r2SCAN+D4 gives rutile TiO2 [No. 136] a volume of 10 Å³ per atom. Experimentally, it has a volume of 10.38 Å³/atom (diffraction).

rev-vdW-DF2 gives A15 Cr3Si a volume of 11 Å³ per atom. In experiments on Cr3Si (Pm-3n), the volume is 11.81 Å³/atom (diffraction).

PBE+U predicts that CrOCl [No. 59] has a volume of 19 Å³ per atom.

r2SCAN+rVV10 gives BiMg2VO6 [No. 62] a volume of 13 Å³ per atom.

PBE predicts that grossite CaAl4O7 has a volume of 13 Å³ per atom. As measured, it has a volume of 12.42 Å³/atom (295 K, diffraction).

r2SCAN0 gives Co3O4 [No. 227] a volume of 9 Å³ per atom. In the lab, Co3O4 (Fd-3m) shows a volume of 9.43 Å³/atom (296 K, diffraction).

MS2 gives orthorhombic BaI2 [Pnma] a volume of 43 Å³ per atom. Experiment gives it a volume of 42.18 Å³/atom (diffraction).

optB88-vdW predicts that BaMnF4 [No. 36] has a volume of 16 Å³ per atom. Experiment gives BaMnF4 (Cmc21) a volume of 16.13 Å³/atom (296 K, diffraction).

optB86b-vdW gives PdSe [No. 135] a volume of 20 Å³ per atom. In the lab, it shows a volume of 19.50 Å³/atom (153 K, diffraction).

BLYP gives LaAl [No. 63] a volume of 28 Å³ per atom.

vdW-DF3-opt2 predicts that HgTe [No. 216] has a volume of 36 Å³ per atom. Experiment gives HgTe (F-43m) a volume of 33.70 Å³/atom (diffraction).

r2SCAN predicts that CsYCdSe3 [No. 63] has a volume of 32 Å³ per atom. Experiment gives it a volume of 30.91 Å³/atom (153 K, diffraction).